When rhombohedral BaSnF6 [R-3, rhombohedral] is calculated with DFT-PBE, the volume is 15.9 Å³/atom.

When rhombohedral CoFe [R-3m, rhombohedral] is calculated with EAM (force field), the volume is 11.3 Å³/atom. In experiments on CoFe (Pm-3m), the volume is 11.66 Å³/atom (diffraction).

We ran PET-OMAD-S (machine-learned potential) on monoclinic Ir3AgCu4Al8 [Cm, monoclinic] and found that its volume is 14.7 Å³/atom.

When trigonal ordered ZnSe0.5Te0.5 [P3m1, trigonal] (at 4 GPa) is calculated with PW91, the volume is 24.7 Å³/atom.

When rhombohedral LiAc4HgGe2 [R-3m, rhombohedral] (+3% uniaxial strain along [0001]) is calculated with DFT-r2SCAN, the volume is 31.4 Å³/atom.

We ran DFT-r2SCAN on orthorhombic HgBe3S2Se2 [Pmm2, orthorhombic] (+1% biaxial strain in the (010) plane) and found that its volume is 18.6 Å³/atom.

When trigonal CsCu3S2 [P-3m1, trigonal] (-1.5% uniaxial strain along [1-100]) is calculated with PET-MAD-S 1.6 (machine-learned potential), the volume is 26.9 Å³/atom.

We ran PBE+D3 on 1T-SnSe2 [P-3m1] and found that its volume is 26.6 Å³/atom. In the lab, it shows a volume of 25.73 Å³/atom (diffraction).